Simulation summary

* Ti2MoNi (#123), lattice fixed to that of Ti2MoPd: HSE (remark: doubtful) elastic stiffness coefficient c11 221.2 GPa, elastic stiffness coefficient c12 111.3 GPa
* Ba3Ta2O3S4 (P63): HSEsol theoretical band gap 0.00 eV
* Fe2Co (#164), -1.2% isotropic strain within the (0001) plane: GGA-PBEsol volume 10.8 Å^3/atom
* HfTaTeSSe2 (#12), +0.8% isotropic strain within the (010) plane: LDA near-Fermi-level density of states (DOS, window half-width ≈ 0.4 eV) 0.416 states/eV per atom
* WSiC2 (#160): LDA near-Fermi-level density of states (DOS, window half-width ≈ 0.2 eV) 0.395 states/eV per atom, mean Fermi velocity ⟨vF⟩ 3.462 10⁵ m/s
* CsRbPtH4 (#119): PET-OMat-S (machine-learned potential) elastic stiffness coefficient c44 5.12 GPa, Poisson's ratio (Voigt–Reuss–Hill average) 0.294, isotropic aggregate VP 2.185 km s⁻¹, transverse elastic wave velocity in the polycrystal 1.179 km s⁻¹, θD^el 137.2 K
* Ir7Ga (#225): GGA-PBEsol lowest optical phonon frequency at Γ (imaginary shown as negative) 78.35 1/cm
* CuNCO (#8): HSE theoretical direct band gap 4.370 eV, hole conductivity effective mass (directional harmonic mean) 2.987 m_e
* simple cubic elemental silicon, +0.75% isotropic strain within the (001) plane: r²SCAN (remark: doubtful: the k-mesh, or the interpolation on it, may be too coarse) strain energy 1.714 meV atom⁻¹, ⟨σ∥⟩ (tension positive) 2.060 GPa
* Cu6InSn (#187): LAK (remark: doubtful: it includes the strain energy of another functional's geometry) E_form 0.06 eV per atom
* fcc palladium, under biaxial strain of +1.5% in the (111) plane, other dimensions fixed: AM05 near-Fermi-level density of states (DOS, window half-width ≈ 0.2 eV) 2.293 states/eV per atom, mean Fermi velocity ⟨vF⟩ 2.882 10⁵ m/s, strain energy 8.791 meV atom⁻¹, ⟨σ∥⟩ (tension positive) 6.148 GPa
* AgLiCdSiS4 (#82): MACE-MPA-0 (machine-learned potential) elastic stiffness coefficient c44 21.49 GPa, Poisson's ratio (Voigt–Reuss–Hill average) 0.328, isotropic aggregate VP 4.331 km s⁻¹, transverse elastic wave velocity in the polycrystal 2.192 km s⁻¹, θD^el 261.1 K
* LiCrTe2 (#164), up-up-down magnetic order: GGA-PBEsol magnetization M 0.25 μ_B/atom
* tritin tetraoxide (Sn3O4) (#14), +0.75% strain applied along the [001] axis: r2SCAN+rVV10 volume 16.2 Å^3/atom
* Cs2KMoF6 (Fm-3m): optPBE-vdW theoretical band gap 2.03 eV
* CdV2O4 (#63): r²SCAN (remark: not the ground state; doubtful: it relaxed to a cell whose proportions differ from the given one's by over 8%) volume 10.5 Å^3/atom [expt.: CdV2O4 (Fd-3m): volume 11.74 Å³/atom (diffraction)]
* TiMoCo6 (P-6m2), -3% biaxial strain in the (0001) plane, other dimensions held: SevenNet-l3i5 (machine-learned potential) strain energy 34.56 meV atom⁻¹, ⟨σ∥⟩ (tension positive) -17.47 GPa
* W2CoAl3 (#166), -3% isotropic strain within the (0001) plane: GGA-PBEsol near-Fermi-level density of states (DOS, window half-width ≈ 0.2 eV) 0.303 states/eV per atom, strain energy 35.84 meV atom⁻¹, ⟨σ∥⟩ (tension positive) -14.86 GPa
* TiW2TaC4 (#10): BEEF-vdW volume 10.6 Å^3/atom
* cobalt titanium trioxide (CoTiO3) (#62): r²SCAN theoretical band gap 0.99 eV [expt.: CoTiO3 (R-3): band gap 2.2 eV]
* V3N (#182): r²SCAN volume 11.4 Å^3/atom
* Ag2MgSnS4 (#121): PET-OMat-S (machine-learned potential) volume 24.4 Å^3/atom
* CrSn2O6 (P42/mnm), -2.4% uniaxial strain along [110]: GGA-PBEsol near-Fermi-level density of states (DOS, window half-width ≈ 0.4 eV) 0.249 states/eV per atom, electron spin polarization in an energy window around EF 99.96 %, largest local spin magnetic moment μ_spin 1.983 μB, strain energy 7.905 meV atom⁻¹, uniaxial stress (tension positive) -9.159 GPa
* chalcopyrite copper aluminum selenide: GGA-PBEsol me* 0.11 m_e
* BaNiCu2 (R-3m): r²SCAN bulk modulus B0 64 GPa
* Cs3NiO2 (#136): LDA+SOC near-Fermi-level density of states (DOS, window half-width ≈ 0.4 eV) 0.483 states/eV per atom, largest local spin magnetic moment μ_spin 0.736 μB, maximum magnitude of the site-projected orbital moment 0.088 μB
* LuTlSe2 (#166): PET-OMat-S (machine-learned potential) elastic stiffness coefficient c44 24.24 GPa, Poisson's ratio (Voigt–Reuss–Hill average) 0.258, isotropic aggregate VP 3.045 km s⁻¹, transverse elastic wave velocity in the polycrystal 1.738 km s⁻¹, θD^el 188.3 K
* MnBeSe2 (#115), up-up-down magnetic order: PBEsol+U largest local spin magnetic moment μ_spin 4.539 μB, relative total energy (ferromagnetic start = 0) -42.91 meV per Mn atom
* InAlPSb (#47): HSE (remark: doubtful: it includes the strain energy of another functional's geometry) E_form 0.36 eV per atom
* Co3Ge (#194): r²SCAN volume 11.3 Å^3/atom
* Sr2ScNbO6 (#124): HSE theoretical band gap 4.31 eV
* RbPtO6I (#163): SevenNet-0 (machine-learned potential) shear modulus (VRH average) 18.41 GPa, Hill Young's modulus EH 48.70 GPa, highest Γ-point phonon frequency of the simulation cell 604.6 1/cm, relative energy vs. P312 ordering 0.209 meV atom⁻¹, Poisson's ratio (Voigt–Reuss–Hill average) 0.323, isotropic aggregate VP 3.612 km s⁻¹